formula, space group, system, functional, result, observed
Fe2MnGa, Fm-3m, -, MS2, ΔH_f -0.16 eV/atom, -
Pb2RbCl5, P2_1/c, -, DFT (r2SCAN), ΔH_f -1.63 eV/atom, -
Al5Co2, P6_3/mmc, -, DFT (r2SCAN), cohesive energy per atom 4.32 eV/atom, -
BaB6 (barium boride), Pm-3m, -, optB88-vdW, ΔH_f -0.48 eV/atom, formation enthalpy -79.6 kcal/mol (298 K)
Al2NiY, Cmcm, -, BEEF-vdW, V/N 18.0 Å3/atom, -
tetragonal Mo5Si3, I4/mcm, -, SCAN, ΔH_f -0.36 eV/atom, formation enthalpy -74.1 kcal/mol (298 K)
Fe2B2O5 (iron(II) pyroborate), P-1, structure optimized with r2SCAN+U, CAM-B3LYP, computed band gap E_g 7.02 eV, band gap 3.6 eV (absorption edge from diffuse reflectance)
alpha-Cr2Zr, -, -, r²SCAN+D3, ΔH_f 0.12 eV/atom, -
rutile plumbic oxide, -, -, DFT (r2SCAN), V/N 14.2 Å3/atom, volume 13.87 Å³/atom (diffraction)
LiBH4 (lithium tetrahydridoborate), Pnma, -, hybrid DFT (HSE06), computed band gap E_g 8.32 eV, -
B20 FeGe, P213, -, DFT (r2SCAN), ΔH_f 0.11 eV/atom, -
sinoite (disilicon dinitride oxide), -, -, B3LYP, ΔH_f -1.74 eV/atom, "formation enthalpy -925 kJ/mol (sinoite, 298.15 K)"